Calculated properties

Zr2VN3 [P-3m1] | PBE (remark: doubtful) | electronic DOS in a window of about ±0.2 eV centered on the Fermi energy: 0.496 states/eV per atom
TaVH(0 1 0) slab [Cm], 4.8 Å film | MACE-MPA-0 (machine-learned potential) | E_surf: 2.45 J m⁻²
AuIn2 [Fm-3m], (111) surface, 3.8 Å film | PET-OMat-S (machine-learned potential) | E_surf: 0.40 J m⁻²
NaZnAs [P4/nmm], neutral As_{Na} defect, 24-atom cell | r2SCAN | calculated energy gap between occupied and unoccupied states: 0.000 eV
CoNi₄AlSi₄ [Cmmm] | MACE-MPA-0 (machine-learned potential) | average volume per atom: 11.2 Å^3/atom
Th3Rh3AlGa2 [Amm2] | r2SCAN+rVV10 | electronic DOS in a window of about ±0.4 eV centered on the Fermi energy: 0.604 states/eV per atom
YNi₂Ge₂ [I4/mmm] | PBE | electronic DOS in a window of about ±0.2 eV centered on the Fermi energy: 0.676 states/eV per atom
YF₃ (yttrium fluoride) [Pm3̄m] | PBEsol | mean clamped-ion dielectric constant: 1.984 | directionally averaged long-wavelength refractive index: 1.409 | birefringence n∥ − n⊥ relative to the optic axis: 0.000 [measured: YF3 (Pnma): electronic permittivity 2.453 (along c, 295 K, polarized infrared reflectance), refractive index 1.46 (at 2500 nm)]
SnGeSeTe [R3m], (11-20) surface, 6.4 Å film | HSE06 | electron affinity χ: 4.11 eV
Sr₂HfO₄(0 1 0) slab [Pbam], 5.2 Å film | PBE | mean nearest-neighbour distance: 2.162 Å | slab thickness d between the centres of the outermost atoms: 3.611 Å | separation of the closest pair of atoms: 2.068 Å
InGaN2 [P3m1], (11-20) surface, 8.4 Å film | PBEsol | calculated minimum vertical band gap: 0.753 eV [measured: In0.5Ga0.5N (alloy, wurtzite, P63mc): band gap 1.75 eV (film, 295 K, optical absorption)]
GaAl₃N₃P [P3m1] | MACE-MPA-0 (machine-learned potential) (remark: without LO-TO splitting) | highest Γ-point phonon frequency: 695 cm⁻¹
PbSnSe₂(112̄0) slab [R3̄m], 8.5 Å film | r2SCAN | ionization potential: 4.66 eV
TiSn2S3Se3 [P3m1], neutral Se vacancy (site 3 of 3), 36-atom cell, from the pure elements | LDA (remark: doubtful: it includes the strain energy of another functional's geometry) | defect formation enthalpy ΔHf: 1.35 eV
ordered Hg₀.₅Zn₀.₅Se(112̄0) slab [P3m1], 6.3 Å film | PBE | electron affinity χ: 4.29 eV
Ta₂GaC MAX phase(112̄0) slab [P6₃/mmc], 4.6 Å film | PET-OMat-S (machine-learned potential) | E_surf: 2.47 J m⁻²